## rock-salt CeS
GGA-PBE results
volume: 23.0 Å³ per atom
measured: volume 24.11 Å³/atom (diffraction)

## rutile TiO2
HSE06+D3 results
volume: 10.1 Å³ per atom
measured: volume 10.39 Å³/atom (300 K, diffraction)

## chalcopyrite ZnGeP2 (I-42d)
revPBE+D3 results
volume: 19.4 Å³ per atom
measured: volume 20.05 Å³/atom (diffraction)

## FeSO4 (Pnma, #62)
AM05 results
volume: 11.8 Å³ per atom
measured: volume 11.81 Å³/atom (293 K, diffraction)

## FeB-type TiSi
r²SCAN+D3 results
volume: 14.5 Å³ per atom

## CdIn2S4 (Fd-3m, #227)
vdW-DF3-opt2 results
volume: 23.3 Å³ per atom
measured: volume 22.48 Å³/atom (diffraction)

## Na3MoO4Cl (P4/nmm, #129)
rev-vdW-DF2 results
volume: 16.6 Å³ per atom
measured: volume 16.66 Å³/atom (296 K, diffraction)

## orthorhombic IrSi
BEEF-vdW results
volume: 14.4 Å³ per atom
measured: volume 13.99 Å³/atom (diffraction)

## Zn2GeO4 (R-3, #148)
r²SCANh results
volume: 13.2 Å³ per atom
measured: volume 13.41 Å³/atom (diffraction)

## pyrophanite (MnTiO3) (R-3, #148)
vdW-DF-cx results
volume: 10.6 Å³ per atom
measured: volume 10.89 Å³/atom (diffraction)

## isoferroplatinum (FePt3)
GGA-PBEsol results
volume: 14.3 Å³ per atom
measured: volume 14.42 Å³/atom (diffraction)

## orthorhombic YFeO3 (Pnma, #62)
B3LYP results
volume: 11.5 Å³ per atom
measured: volume 11.19 Å³/atom (diffraction)

## cristobalite-type BPO4 (I-4)
MS2 results
volume: 10.4 Å³ per atom
measured: volume 10.38 Å³/atom (diffraction)

## pyrochlore Y2Ti2O7
HSEsol results
volume: 11.3 Å³ per atom
measured: volume 11.70 Å³/atom (293 K, diffraction)

## RuGa2 (Fddd)
r²SCAN0 results
volume: 13.7 Å³ per atom

## pyrite-type PtSb2 (Pa-3, #205)
vdW-DF2 results
volume: 26.4 Å³ per atom
measured: volume 22.28 Å³/atom (diffraction)

## CdSiO3 (P21/c)
MACE-MPA-0 (a learned potential that was trained on PBE), at its own relaxed structure and not DFT's results
volume: 13.3 Å³ per atom
measured: volume 12.62 Å³/atom (293 K, diffraction)

## 1T-PtS2 (P-3m1, #164)
BLYP results
remark: it relaxed far from the starting structure
volume: 41.3 Å³ per atom
measured: volume 18.26 Å³/atom (diffraction)

## LiAlO2 (P41212)
HSE results
volume: 10.4 Å³ per atom
measured: volume 10.52 Å³/atom (diffraction)

## BaZnP2O7 (P-1, #2)
DFT-LDA results
volume: 12.4 Å³ per atom
measured: volume 13.01 Å³/atom (diffraction)

## Ni (Fm-3m, #225)
HSEsol results
volume: 10.4 Å³ per atom
measured: volume 10.94 Å³/atom (293 K, diffraction)

## KB6 (Pm-3m, #221)
r²SCAN0 results
volume: 10.6 Å³ per atom

## ferruccite (NaBF4)
HSE results
volume: 12.3 Å³ per atom
measured: volume 12.11 Å³/atom (diffraction)

## K2EuSiSe5 (P21/c, #14)
rVV10 results
volume: 28.7 Å³ per atom
measured: volume 28.44 Å³/atom (171 K, diffraction)

## PrFe4P12 (Im-3)
rev-vdW-DF2 results
volume: 14.0 Å³ per atom
measured: volume 14.03 Å³/atom (diffraction)

## Cs2MgSn3Se8 (P212121, #19)
GGA-PBE results
volume: 37.5 Å³ per atom
measured: volume 33.29 Å³/atom (293 K, diffraction)

## BaEu2ZnO5 (Pnma, #62)
GGA-PBEsol results
volume: 14.1 Å³ per atom
measured: volume 14.48 Å³/atom (diffraction)

## perovskite SmCrO3
vdW-DF-cx results
volume: 11.1 Å³ per atom
measured: SmCrO3 (Pm-3m): volume 11.50 Å³/atom (diffraction)

## perovskite KCuF3 (I4/mcm, #140)
DFT-LDA results
volume: 12.0 Å³ per atom
measured: volume 13.49 Å³/atom (diffraction)

## spinel ZnGa2O4 (Fd-3m, #227)
r²SCAN+D4 results
volume: 10.2 Å³ per atom

## Pt5Se4 (P21/c, #14)
MACE-MPA-0 (a learned potential that was trained on PBE), at its own relaxed structure and not DFT's results
volume: 19.2 Å³ per atom
measured: volume 18.35 Å³/atom (diffraction)

## V6O13 (C2/m, #12)
RPBE results
remark: it relaxed far from the starting structure
volume: 14.2 Å³ per atom
measured: volume 11.49 Å³/atom (diffraction)